First-principles data

When Ca₂Ni₃ZnAs₄ (P-4m2, tetragonal) is calculated with DFT (r2SCAN), the volume is 16.9 Å³ per atom.
When KNaSn₂I₆ (R3, rhombohedral) is calculated with r2SCAN+rVV10, the volume is 41.7 Å³ per atom.
We ran r2SCAN+rVV10 on K5AgBi2 (R-3m) and found that its volume is 38.1 Å³ per atom.
When Ni₅PdBr₁₂ (C2/m, monoclinic) is calculated with r2SCAN+U+rVV10, the volume is 24.0 Å³ per atom.
When BiCuNpO6 (P-31c) is calculated with DFT (r2SCAN), the volume is 13.5 Å³ per atom.
When HfTiMnRh (P4mm, tetragonal) is calculated with DFT (r2SCAN), the volume is 15.0 Å³ per atom.
We ran r2SCAN+rVV10 on C₁₆H₂₀FNO₂ (P1, triclinic) and found that its volume is 8.4 Å³ per atom.
When LiCa2PaTe4 (P2/m) is calculated with r2SCAN+rVV10, the volume is 30.8 Å³ per atom.
When CH5N5O6PbS (P-1) is calculated with r2SCAN+rVV10, the volume is 11.4 Å³ per atom.
When Y₉Mg₅Rh₄ (P4/mmm, tetragonal) is calculated with DFT (r2SCAN), the volume is 24.7 Å³ per atom.
We ran r2SCAN+rVV10 on K3AcNp2Te6 (C2/m) and found that its volume is 38.2 Å³ per atom.
We ran DFT (r2SCAN) on Mg3CrTa3N8 (R-3m) and found that its volume is 10.8 Å³ per atom.
We ran DFT (r2SCAN) on LaZn₁₁Ge (C2/m, monoclinic) and found that its volume is 16.2 Å³ per atom.
We ran DFT (r2SCAN) on MgHfCu4 (F-43m) and found that its volume is 14.1 Å³ per atom.
We ran r2SCAN+rVV10 on C2H5NO (R3c) and found that its volume is 8.7 Å³ per atom. When C2H5NO (R3c) is measured, the volume is 9.65 Å³/atom (diffraction).
When Rb₂CmNb₂O₇ (Cmcm, orthorhombic) is calculated with DFT (r2SCAN), the volume is 15.0 Å³ per atom.